compound  symmetry  case  measured  functional  result
Zn5Pt6Zr  Cmmm, orthorhombic  (010) face, 12.0 Å film  -  PBEsol  N(E) within ~0.2 eV of EF 0.489 states/eV per atom
Nb3Ta3Hf2C8  C2/m, monoclinic  Zr on the Hf site, 1 in 4  -  HSE03  N(E) within ~0.4 eV of EF 0.274 states/eV per atom
ZnCu3Ca4  Pmm2, orthorhombic  neutral Cu self-interstitial, 32-atom cell  -  rev-vdW-DF2  N(E) within ~0.4 eV of EF 0.591 states/eV per atom
GaZnCr4S8  I-4m2, tetragonal  neutral Cr vacancy, 28-atom cell, from the pure elements  -  PBEsol  defect formation enthalpy ΔHf 1.97 eV
Ag2NaPS4  I-42m, tetragonal  As on the P site, 1 in 4  -  LDA  calculated width of the largest electronic gap close to EF 1.002 eV; calculated energy separation between the highest filled and lowest empty states 1.002 eV
MoIr2Co  Cmcm  Rh substituting for Co, 1 in 8  -  r²SCAN-L  N(E) within ~0.4 eV of EF 0.853 states/eV per atom
FeNi  -  (110) surface slab, about 10 Å thick ({110} on the underlying cubic axes), with Co for the outermost Fe  -  HSE12s  N(E) within ~0.2 eV of EF 0.217 states/eV per atom; spin polarization near the Fermi level -6.44 %; max. atomic spin moment ms 3.334 μ_B
BiLaO4  -  (001) surface slab, about 10 Å thick (on the ordered crystal's own axes), with S for the outermost O  -  HISS  IP 7.03 eV
BaSi2  P6/mmm, hexagonal  neutral Ba self-interstitial, 36-atom cell  -  HSE06  N(E) within ~0.4 eV of EF 0.408 states/eV per atom
Pb5ZnS5Te  P1  neutral H interstitial, 24-atom cell  -  HSE06  calculated width of the largest electronic gap close to EF 1.173 eV; calculated energy separation between the highest filled and lowest empty states 0.000 eV
ZnLa2BaO5  I4/mcm, tetragonal  Au on the Zn site, 1 in 4  ZnLa2BaO5 (I4/mcm): optical gap 4.7 eV (roughly, from a Tauc plot for an indirect gap, at an unstated temperature, by diffuse reflectance, on a powder)  HSEsol  calculated width of the largest electronic gap close to EF 2.679 eV; calculated energy separation between the highest filled and lowest empty states 1.373 eV; total magnetic moment per cell 1 μ_B; max. atomic spin moment ms 0.358 μ_B
KSn2Se2S2  P1  -  -  HSE06  calculated E_gap 2.30 eV